According to LDA, HfWO₄ in P2₁/c (+0.5% uniaxial strain along [010]) has a V/N of 11.6 Å³ per atom.
According to PBEsol, Ta₂NbSi₆ in C222 (+2.4% uniaxial strain along [010]) has a V/N of 14.6 Å³ per atom.
According to PBEsol, LaBiAl2O6 in Fm-3m has a V/N of 10.7 Å³ per atom.
At the r2SCAN level, TaP in P-6m2 (-2.25% biaxial strain in the (11-20) plane) shows a V/N of 15.4 Å³ per atom.
At the SevenNet-0 (machine-learned potential) level, Pt₂SbAs in P-6m2 (-2% biaxial strain in the (0001) plane) shows a V/N of 19.6 Å³ per atom.
According to r2SCAN, Cd₂SnMgO₄ in P4mm (at 5 GPa) has a V/N of 13.3 Å³ per atom.
At the PET-OMAD-S (machine-learned potential) level, HfTiSi₄ in Amm2 shows a V/N of 14.9 Å³ per atom.
When unstrained SiO2 (P3221) is measured, the volume is 12.57 Å³/atom (diffraction). At the PBEsol level, low quartz (SiO₂) (+2.4% uniaxial strain along [0001]) shows a V/N of 13.2 Å³ per atom.